* monoclinic C3H3BrN2O3 in P2_1/m, -0.5% biaxial strain in the (100) plane: rVV10 electron band mass 4.19 m_0
* orthorhombic BeCd2SSe2 in Imm2: HSE06 formation enthalpy -0.75 eV atom⁻¹
* cubic CoPt7 in Fm-3m: PBEsol (remark: without LO-TO splitting) maximum zone-center phonon frequency (no LO-TO splitting) 211 cm⁻¹
* cubic MgTiFe4 in F-43m, +0.5% uniaxial strain along [111]: PBEsol (remark: doubtful) density of states within about 0.2 eV of the Fermi energy 0.739 states/eV per atom, spin polarisation in the vicinity of the Fermi level 24.06 %, maximum atom-resolved spin moment 1.553 μ_B, magnetocrystalline anisotropy energy (MAE, easy axis positive) -0.001 meV atom⁻¹, volumetric magnetocrystalline anisotropy K_mc (positive for easy axis, negative for easy plane) -0.009 MJ/m³, element-resolved orbital moment for the most magnetic element 0.035 μ_B
* Sm2CrMoO8 in I-4m2, +4.5% uniaxial strain along [001], other dimensions held: PBEsol net magnetization 1.00 μB per atom
* tetragonal MoRh4Cu in I422: PET-OMat-S (machine-learned potential) (remark: without LO-TO splitting) maximum zone-center phonon frequency (no LO-TO splitting) 301 cm⁻¹
* tetragonal Ce2AsCl2I in P4mm, +3% uniaxial strain along [001], other dimensions held: PBEsol net magnetization 0.30 μB per atom
* MgReF6 in R-3, at 10 GPa: PBEsol (remark: doubtful: two programs disagree under PBEsol) maximum atom-resolved spin moment 2.483 μ_B
* monoclinic ordered Sb2Se0.5S0.5Te2 in Pm: r2SCAN+D3(BJ) directional harmonic mean hole mass ⟨1/m_h*⟩⁻¹ 0.202 m_0
* rhombohedral As4Te3 in R-3m: M06-SX theoretical E_g 0.00 eV
* SnSe2 in R-3m: LDA density of states within about 0.2 eV of the Fermi energy 0.240 states/eV per atom, average Fermi velocity 3.166 10⁵ m/s, modulus of rigidity (Hill average) 16.38 GPa, aggregate Young's modulus Y (VRH) 42.09 GPa, elastic stiffness c11 103.3 GPa, elastic stiffness c12 32.03 GPa
* rhombohedral Hf2ZrN2 in R3m, at 2.5 GPa: r²SCAN density of states within about 0.2 eV of the Fermi energy 0.299 states/eV per atom
* 33R-silicon carbide in R3m: PET-OMAD-S (machine-learned potential) cell volume per atom 10.3 Å3/atom; vs lab value: SiC (P3m1): volume 10.34 Å³/atom (diffraction)
* tetragonal neptunium diarsenide (NpAs2) in P4/nmm: HSE06 density of states within about 0.2 eV of the Fermi energy 0.256 states/eV per atom, spin polarisation in the vicinity of the Fermi level 30.84 %, maximum atom-resolved spin moment 2.991 μ_B; vs lab value: ordered moment 1.45 μB (single crystal, for Np, ferromagnetic phase below 18 K, moments along c, neutron diffraction)
* rhombohedral Pt2Cu2Ga in R-3m: r²SCAN elastic stiffness c33 290.4 GPa, elastic stiffness c44 37.69 GPa, Poisson's ratio (Hill) 0.367, longitudinal sound velocity v_l (polycrystalline) 4.264 km s⁻¹, transverse wave speed c_T in a polycrystalline solid 1.954 km s⁻¹, θ_D from the mean sound velocity 272.9 K
* trigonal manganese diselenide (MnSe2) in P-3m1, spins parallel: r2SCAN+rVV10 cell volume per atom 20.9 Å3/atom; vs lab value: MnSe2 (Pa-3): volume 22.02 Å³/atom (diffraction)